DFT results

At the PET-OMat-S+D3(BJ) (machine-learned potential) level, ZrGe5N8 [#166] (remark: without LO-TO splitting) shows a highest phonon wavenumber at q = 0 (without LO–TO splitting) of 821 cm⁻¹. At the GGA-PBE level, SnZn2S3 [I4/mmm] shows a density of states N(E) averaged over approximately E_F ± 0.2 eV of 0.189 states/eV per atom. According to r²SCAN, V3B2 [#127] ([001]–[100] shear strain: +3%) has an average nearest-neighbour interatomic distance of 2.071 Å, a smallest first-neighbour distance of boron of 1.787 Å and a longest B bond length in the first coordination shell of 1.787 Å. According to MACE-MPA-0 (machine-learned potential), AgMnO2 [#63] has a bulk modulus K of 100 GPa. At the LAK level, TiTaO4 [#31] (ε_biax = +2% in the (100) plane) shows a magnetic moment of 0.07 μB per atom. According to GGA-PBE, chalcopyrite AgInSe2 [I-42d] has a density of 5.458 g/cm³, an average nearest-neighbour interatomic distance of 2.653 Å, a lattice parameter along the a axis of 6.194 Å, a unit cell dimension c of 12.07 Å and a mean bond length between the Ag site and its 4 nearest neighbours of 2.673 Å. In experiments on it, the density is 5.81 g/cm³ (chalcopyrite, X-ray) and a = 6.102, c = 11.69 Å (chalcopyrite, 298 K). According to r²SCAN, CaI2 [#58] (uniaxial [010] strain of +1.6%, laterally clamped) has a lowest optical phonon frequency at Γ (imaginary shown as negative) of 29.26 cm⁻¹, a direction-averaged optical dielectric constant of 3.516 and a long-wavelength index of refraction (isotropic average) of 1.875. As measured, unstrained CaI2 (P-3m1) has a refractive index of 1.8 (at 410 nm). At the PBEsol+D3 level, ZnCd3O4 [#215] shows a V/N of 15.0 A^3/atom. According to rigid-ion Morse (force field), SnSiGe2O8 [#15] has a polycrystalline shear wave velocity of 4.902 km/s and a Debye characteristic temperature from elastic data of 761.4 K. According to SevenNet-l3i5 (machine-learned potential), Cs2AgSbI6 [#123] (ε_biax = +2.4% in the (100) plane) has a V/N of 46.6 A^3/atom. According to GGA-PBEsol, Ca6PSbCl6 [#123] has an electron band mass of 0.42 m0. At the r²SCAN level, TaNbC2 [#12] shows a density of states N(E) averaged over approximately E_F ± 0.4 eV of 0.333 states/eV per atom. At the PBE+U level, Cu2CoInF7 [#74] shows a lattice parameter along the a axis of 7.736 Å, a b-axis lattice constant of 10.90 Å and a unit cell dimension c of 7.192 Å. At the LDA level, La2CoMnO6 [#225] shows a density of 7.637 g/cm³, an average nearest-neighbour interatomic distance of 2.033 Å, a lattice parameter along the a axis of 7.514 Å and a mean bond length between the Co site and its 6 nearest neighbours of 1.880 Å. At the PET-OMat-S (machine-learned potential) level, Sr2MnVO6 [P4/mmm] shows a bulk modulus K of 126 GPa. At the GGA-PBE level, anti-rutile Ti2N (ε_biax = -0.5% in the (001) plane) shows a V/N of 12.3 A^3/atom. As measured, unstrained Ti2N (P42/mnm) has a volume of 12.37 Å³/atom (diffraction). At the r²SCAN level, a 2D sheet of ZrSSe (remark: doubtful) shows an ionisation energy of 5.96 eV. According to GGA-PBE, AlB4N3As2 [#8] has a density of states N(E) averaged over approximately E_F ± 0.2 eV of 0.210 states/eV per atom. At the PBE0@PBE level, Ga8Te3Se3S2 [Pm] shows a theoretical energy gap of 2.04 eV. According to PBE+SOC, InGaPSb [#156] ([1-100]–[11-20] shear strain: +3%) has a density of states N(E) averaged over approximately E_F ± 0.2 eV of 0.140 states/eV per atom. At the GGA-PBE level, MgCdTe2 [#122] (ε_[001] = +2%, uniaxial) shows a theoretical energy gap of 1.40 eV. According to MACE-MPA-0 (machine-learned potential), Cd3Ga2O6 [#160] (ε_[11-20] = +3%, uniaxial) has a V/N of 13.8 A^3/atom. At the r²SCAN+D3(BJ)-ATM level, Sr2CaRu3O9 [#123] shows a magnetic moment of 0.42 μB per atom. According to HSE06@PBE, Se3Cl2 [#14] (ε_[100] = -2.4%, uniaxial) has a theoretical lowest direct bandgap of 2.394 eV. According to GFN1-xTB (tight binding), SnGe [#166] (under biaxial strain of -4.5% in the (11-20) plane, other dimensions fixed) has a strain energy per atom of 43.65 meV atom⁻¹ and an average in-plane stress (tensile positive) of -5.669 GPa. According to PBE0, Li2ZrTeO6 [#146] (under biaxial strain of +1.6% in the (0001) plane, other dimensions fixed) has a theoretical energy gap of 5.16 eV. As measured, unstrained Li2ZrTeO6 (R3) has a band gap of 4.06 eV. At the GGA-PBEsol level, ZnCdSeTe [#156] (under biaxial strain of +2% in the (11-20) plane, other dimensions fixed) shows an average in-plane stress (tensile positive) of 2.133 GPa. At the rev-vdW-DF2 level, WSn2S6 [#164] shows a theoretical energy gap of 0.00 eV. According to PET-OMat-S (machine-learned potential), CdZnSSe [#156] (under biaxial strain of +2% in the (0001) plane, other dimensions fixed) has a strain energy per atom of 6.843 meV atom⁻¹ and an average in-plane stress (tensile positive) of 2.106 GPa. At the r²SCAN level, SrNb2C2 [#10] (ε_biax = -2% in the (010) plane) shows a density of states N(E) averaged over approximately E_F ± 0.2 eV of 0.397 states/eV per atom, a strain energy per atom of 13.49 meV atom⁻¹ and an average in-plane stress (tensile positive) of -6.338 GPa. At the GGA-PBE level, LaYO3 [#156] shows a lowest optical phonon frequency at Γ (imaginary shown as negative) of 112.7 cm⁻¹, a direction-averaged optical dielectric constant of 4.606, a long-wavelength index of refraction (isotropic average) of 2.146 and a birefringence Δn (n_e − n_o) of -0.049. At the GGA-PBEsol level, AgAu3O2 [R-3m] (+1.5% biaxial strain in the (0001) plane) shows a theoretical lowest direct bandgap of 1.071 eV.